SrMg6Ga2 [P4/mmm, #123]
functional: r2SCAN
volume per atom: 23.5 Å³ per atom

K2AuZn [R3m]
functional: rev-vdW-DF2
volume per atom: 37.7 Å³ per atom

Y5InTe4 [I4/m, #87]
functional: r2SCAN+rVV10
volume per atom: 29.2 Å³ per atom

Er3SbTe2 [Immm, #71]
functional: r2SCAN
volume per atom: 28.5 Å³ per atom

Si3As4 [P-43m, #215]
functional: r2SCAN
volume per atom: 21.6 Å³ per atom

Be8Cd7PbGe16P32 [I-4, #82]
functional: HSEsol
volume per atom: 19.6 Å³ per atom

In2Se5 [C2/m, #12]
functional: r2SCAN+rVV10
volume per atom: 27.7 Å³ per atom

Mg2HgSe3 [I-4m2, #119]
functional: r2SCAN+rVV10
volume per atom: 26.9 Å³ per atom

Fe7Ge3 [R-3m, #166]
functional: PBEsol
volume per atom: 11.2 Å³ per atom

sodium tellurate [Pbcn, #60]
functional: r2SCAN+rVV10
volume per atom: 12.8 Å³ per atom
observed: volume = 13.22 Å³/atom (diffraction)

CdPuO4 [C2/m]
functional: r2SCAN
volume per atom: 12.4 Å³ per atom

tetragonal spinel cobalt manganite
functional: r2SCAN+U
volume per atom: 10.9 Å³ per atom

Hf3N [Cmmm, #65]
functional: r2SCAN
volume per atom: 17.3 Å³ per atom

YBiO3 [R3c, #161]
functional: r2SCAN+rVV10
volume per atom: 15.5 Å³ per atom

orthorhombic vanadium pentoxide [Pmmn, #59]
functional: r2SCAN+rVV10
volume per atom: 12.3 Å³ per atom
observed: volume = 12.65 Å³/atom (diffraction)

Pd2Ag3 [R-3m, #166]
functional: r2SCAN
volume per atom: 16.2 Å³ per atom

Ba16Sc7ZrMo8O48 [I4/mmm]
functional: r2SCAN+U
volume per atom: 13.8 Å³ per atom

La2ICl5 [Cm]
functional: r2SCAN+rVV10
volume per atom: 35.6 Å³ per atom

Sr2RhCu2 [Immm]
functional: r2SCAN
volume per atom: 22.1 Å³ per atom

ordered ZnTe0.25Se0.75 [I-42m, #121]
functional: r2SCAN+rVV10
volume per atom: 23.8 Å³ per atom

Hf4SiC2 [Cmcm, #63]
functional: r2SCAN+rVV10
volume per atom: 15.3 Å³ per atom

OsSi15C16 [Cm, #8]
functional: r2SCAN
volume per atom: 10.5 Å³ per atom

Bi5Al2O12 [C2/m, #12]
functional: r2SCAN
volume per atom: 13.2 Å³ per atom

Sr3Au4Ga4 [Immm, #71]
functional: r2SCAN
volume per atom: 23.7 Å³ per atom